Simulation summary

Within r²SCAN+rVV10, Na2C2O4 (space group P21/c) is found to have a formation energy per atom of -1.68 eV/atom. As measured, Na2C2O4 (P21/c) has a formation enthalpy of -1323 kJ/mol (powder, 298.15 K, solution calorimetry).

Within r²SCAN+rVV10, yttrium bromide (YBr3) (space group R-3, rhombohedral) is found to have a formation energy per atom of -2.13 eV/atom. As measured, it has a formation enthalpy of -845.6 kJ/mol (298 K, solution calorimetry in 4 N HX).

Within r²SCAN+U, Ni2Al2O5 (space group C2/m) is found to have a formation energy per atom of -2.37 eV/atom.

Within r²SCAN+rVV10, HeLiBr (space group P63mc) is found to have a formation energy per atom of -1.07 eV/atom.

PbMn3O4 (space group I-42m, tetragonal) was studied in r²SCAN+U, where its formation energy per atom equals -1.71 eV/atom.

HfMoI7 (space group Cm, monoclinic) was studied in r²SCAN+rVV10, where its formation energy per atom equals -0.73 eV/atom.

ThHfN3 (space group Pbam, orthorhombic) was studied in r²SCAN, where its formation energy per atom equals -1.67 eV/atom.

Be16C3N7 (space group R-3m, rhombohedral) was studied in r²SCAN, where its formation energy per atom equals -0.83 eV/atom.

Within r²SCAN, WRu8Pt (space group Amm2, orthorhombic) is found to have a formation energy per atom of -0.04 eV/atom.

tin ditelluride (SnTe2) (space group P-3m1, trigonal) was studied in r²SCAN+rVV10, where its formation energy per atom equals -0.14 eV/atom.

Within r²SCAN+U, Na2Mn5I12 (space group P2/m, monoclinic) is found to have a formation energy per atom of -0.98 eV/atom.

Ti9S10 (space group P-6m2, hexagonal) was studied in GGA-PBE, where its formation energy per atom equals -1.44 eV/atom.

Na3TaTe4 (space group P-421c, tetragonal) was studied in GGA-PBE, where its formation energy per atom equals -0.62 eV/atom.

Within r²SCAN, EuPd2Cd2 (space group I4/mmm, tetragonal) is found to have a formation energy per atom of -0.52 eV/atom.

KCoFe3O7 (space group P3) was studied in PBE+U, where its formation energy per atom equals -1.54 eV/atom.

Within r²SCAN, CsLiCd3O4 (space group Pm, monoclinic) (non-spin-polarized) is found to have a formation energy per atom of -1.33 eV/atom.

Within r²SCAN, Lu2CoIn (space group Fm-3m, cubic) (non-spin-polarized) is found to have a formation energy per atom of -0.17 eV/atom.

Within r²SCAN, KMn2Sb2 (space group I4/mmm, tetragonal) is found to have a formation energy per atom of -0.42 eV/atom.

BaMnFeAs2 (space group I-4m2) was studied in GGA-PBEsol, where its formation energy per atom equals -0.58 eV/atom.

Within r²SCAN+rVV10, Bi2Se3 (space group P212121) is found to have a formation energy per atom of -0.38 eV/atom. In the lab, Bi2Se3 (R-3m) shows a formation enthalpy of -139.6 kJ/mol (powder, 298 K, EMF of concentration cells).

Within r²SCAN+rVV10, Tl2Cu2O3 (space group C2/m) is found to have a formation energy per atom of -0.72 eV/atom.

Within r²SCAN+U, K2WReO6 (space group Fm-3m) is found to have a formation energy per atom of -2.12 eV/atom.

Within r²SCAN, RbLuO2 (space group R-3m) is found to have a formation energy per atom of -2.94 eV/atom.

Within r²SCAN+rVV10, α-diselenium dibromide is found to have a formation energy per atom of -0.10 eV/atom.

Within r²SCAN+rVV10, HgPtSe3 (space group C2/m) is found to have a formation energy per atom of -0.32 eV/atom.

SrIrP (space group P-6m2, hexagonal) was studied in r²SCAN+rVV10, where its formation energy per atom equals -0.95 eV/atom.

Within r²SCAN, ordered Ba0.5Sr0.5F2 (space group I41/amd, tetragonal) is found to have a formation energy per atom of -4.21 eV/atom.

LiMnP (space group Pnma, orthorhombic) was studied in HSE, where its formation energy per atom equals -0.74 eV/atom.

lanthanum orthoantimonate (LaSbO4) (space group P2/c, monoclinic) was studied in r²SCAN, where its formation energy per atom equals -2.54 eV/atom.

neptunium disilicide (NpSi2) (space group I41/amd, tetragonal) (non-spin-polarized) was studied in r²SCAN, where its formation energy per atom equals 0.03 eV/atom.

PbTh2O4F2 (space group P-3m1, trigonal) was studied in r²SCAN, where its formation energy per atom equals -3.62 eV/atom.

Cr2TiO4 (space group Fd-3m, cubic) was studied in r²SCAN+U, where its formation energy per atom equals -2.41 eV/atom.